Calculated properties

crystal	space group	case	theory	remark	calculated band gap [eV]	expt.
Pt4Mo5	I4/mmm	(110) surface plane, 5.9 Å thin film	HISS	-	0.00	-
Al6RhIr5	Cmmm	-	HSE	-	0.00	-
Bi2Pb2AsPO10	P1	-	rMS-RPBEl	-	3.47	-
AlZnNO	Pca2_1	(100) surface plane, 13.7 Å thin film	OFR2	-	1.74	-
BaY2NiO5	Immm	-	HISS	not the ground state	3.66	band gap 2.3 eV (photoemission and inverse photoemission)
SnSi3	Pmmn	(100) surface plane, slab thickness 6.0 Å, H-passivated	HSE	-	2.13	-
AlWN2	P3m1	(11-20) surface plane, 6.0 Å thin film	HSE	-	0.47	-
CoFe3	P4/nmm	(100) surface plane, 4.2 Å thin film	HSE	-	0.00	-
Ag2Pt3	C2/m	-	GGA-PBEsol	-	0.00	-
AlCs2H5	P4/mmm	-	M05-2X	-	5.07	-
La2AsTe	Pmmn	-	HSE03	-	0.00	-
Mo2N3	Cm	-	PBEsol+DMFT	-	0.00	-
CuPt3	P4/mmm	(110) surface plane, 9.7 Å thin film	HSE	-	0.00	-
BiRuAs	P2_1/c	(010) surface plane, 6.4 Å thin film	HSE	-	0.00	-
AlTa	I4_1/amd	-	HSE	-	0.00	AlTa (phase not stated): band gap 0 eV (metallic, no gap)
Al2GaB2N5	Imm2	(010) surface plane, 14.3 Å thin film	GW (G0W0 from r²SCAN)	-	3.53	-
AlPtLi2	F-43m	(110) surface plane, 6.4 Å thin film	HSE	-	0.00	-
Zn2PdLaSi	Imm2	(100) surface plane, 8.5 Å thin film	HSE	-	0.00	-
ZnCoRhTi	F-43m	-	OFR2	-	0.00	-
Sn2ZrS2Se4	C2/m	nanosheet, 1-layer slab	HISS	-	1.37	-
LaC8	P6/mmm	-	WC	-	0.00	-
In5Hf2	-	film, in (100) orientation,, approx. thickness 10 Å, Tl instead of the outermost In	rev-vdW-DF2	-	0.00	-
TiTaNiAu	P4mm	(110) surface, 6.7 Å film	r²SCAN+rVV10	-	0.00	-
LiAlP2S6	C2/c	sheet, 2 layers	HSEsol	-	3.79	-
SnGe4Si	Cm	-	AM05	doubtful: the gap is so narrow that the bands may be crossed or inverted	0.04	-
In4ZnCa	Cmcm	(110) surface plane, 13.0 Å thin film	HSE	-	0.00	-
Ni3PtCo	I4mm	(110) surface plane, 7.3 Å thin film	TM	-	0.00	-
Co2PtTe6	P-31m	-	HSE	-	0.00	-
Sn3InAg	C2/m	(001) surface plane, 11.6 Å thin film	GGA-PBEsol	-	0.00	-
MoTi2CrN4	P3m1	-	GGA-PBEsol	-	0.00	-
Sn2SiGeN4	Cm	-	GW (G0W0 from HSE06)	-	1.47	-
MgZr3Co2	P4/mmm	(110) surface, 4.3 Å film	PBEsol+DMFT	-	0.00	-